Relaxed structures from a DFT study of InGaZnO4 (R3m) with Y on 6.25% of the Zn sites (7.7×10²⁰ cm⁻³); crystal with Ga and Zn in separate layers, periodic array of neutral dopants, at the undoped r2SCAN lattice

They can include metastable forms, forms that only their symmetry keeps from distorting, and reference structures, such as a clean host or a free molecule. Many lattices were held, and may come from another functional.

A doped cell (16 Ga, 16 In, 64 O, 1 Y and 15 Zn atoms), relaxed in r2SCAN on the undoped crystal's lattice:
112
Lattice="-6.6213 3.8228 8.5883 6.6213 3.8228 8.5883 0 7.6456 -8.5883" pbc="T T T"
O 0 7.653 -6.079
O 0 3.802 -4.141
O -1.674 6.7 -4.141
O 1.674 6.7 -4.141
O -3.309 9.561 -4.099
O 0 9.588 -4.119
O 3.309 9.561 -4.099
In 0 7.67 -3.142
O 0 5.734 -2.127
O -1.637 8.581 -1.99
O 1.637 8.581 -1.99
Y 0 5.734 -0.005
Zn -1.697 8.673 -0.03
Zn 1.697 8.673 -0.03
O 0 1.927 0.544
O -3.297 7.638 0.544
O 3.297 7.638 0.544
O -4.967 10.512 0.546
O 4.967 10.512 0.546
O -1.783 4.705 0.576
O 1.783 4.705 0.576
O 0 7.793 0.576
O -1.659 10.537 0.562
O 1.659 10.537 0.562
O 0 5.734 2.395
Ga 0 1.918 2.518
O -1.66 2.857 2.52
O 1.66 2.857 2.52
O -3.322 5.735 2.52
O 3.322 5.735 2.52
Ga -3.305 7.642 2.518
Ga 3.305 7.642 2.518
O -4.959 8.597 2.509
O -1.662 8.611 2.52
O 1.662 8.611 2.52
O 4.959 8.597 2.509
Ga -4.959 10.517 2.504
Ga -1.656 10.522 2.538
Ga 1.656 10.522 2.538
Ga 4.959 10.517 2.504
O -3.306 11.471 2.507
O 0 11.469 2.517
O 3.306 11.471 2.507
Ga -1.695 4.756 2.577
Ga 1.695 4.756 2.577
Ga 0 7.692 2.577
O -4.962 4.778 4.489
O -1.633 4.791 4.493
O 1.633 4.791 4.493
O 4.962 4.778 4.489
O -3.284 7.63 4.47
O 0 7.62 4.493
O 3.284 7.63 4.47
O -1.653 10.509 4.489
O 1.653 10.509 4.489
O 0 13.38 4.488
In -4.945 8.589 5.446
In 4.945 8.589 5.446
In -1.656 2.866 5.562
In 1.656 2.866 5.562
In -3.312 5.734 5.562
In 0 5.734 5.612
In 3.312 5.734 5.562
In -1.656 8.603 5.562
In 1.656 8.603 5.562
In -3.308 11.47 5.551
In 0 11.47 5.557
In 3.308 11.47 5.551
O -3.307 3.825 6.612
O 0 3.812 6.625
O 3.307 3.825 6.612
O -4.975 6.716 6.598
O -1.665 6.695 6.625
O 1.665 6.695 6.625
O 4.975 6.716 6.598
O -3.337 9.552 6.598
O 0 9.553 6.612
O 3.337 9.552 6.598
O -1.659 12.422 6.614
O 1.659 12.422 6.614
Zn -3.31 3.823 8.577
Zn 0 3.832 8.593
Zn 3.31 3.823 8.577
Zn -4.925 6.618 8.558
Zn 4.925 6.618 8.558
Zn -1.647 6.685 8.593
Zn 1.647 6.685 8.593
Zn -3.228 9.557 8.558
Zn 0 9.556 8.577
Zn 3.228 9.557 8.558
Zn -1.655 12.424 8.574
Zn 1.655 12.424 8.574
O 0 11.469 9.134
O -3.292 5.719 9.15
O 0 5.734 9.151
O 3.292 5.719 9.15
O -1.633 8.593 9.15
O 1.633 8.593 9.15
Ga -3.303 5.729 11.126
Ga 0 5.734 11.125
Ga 3.303 5.729 11.126
O -1.655 6.69 11.105
O 1.655 6.69 11.105
Ga -1.647 8.597 11.126
Ga 1.647 8.597 11.126
O 0 9.552 11.096
Ga 0 11.46 11.092
In -1.654 6.689 14.146
In 1.654 6.689 14.146
In 0 9.554 14.139
O 0 7.65 15.203
Zn 0 7.645 17.162
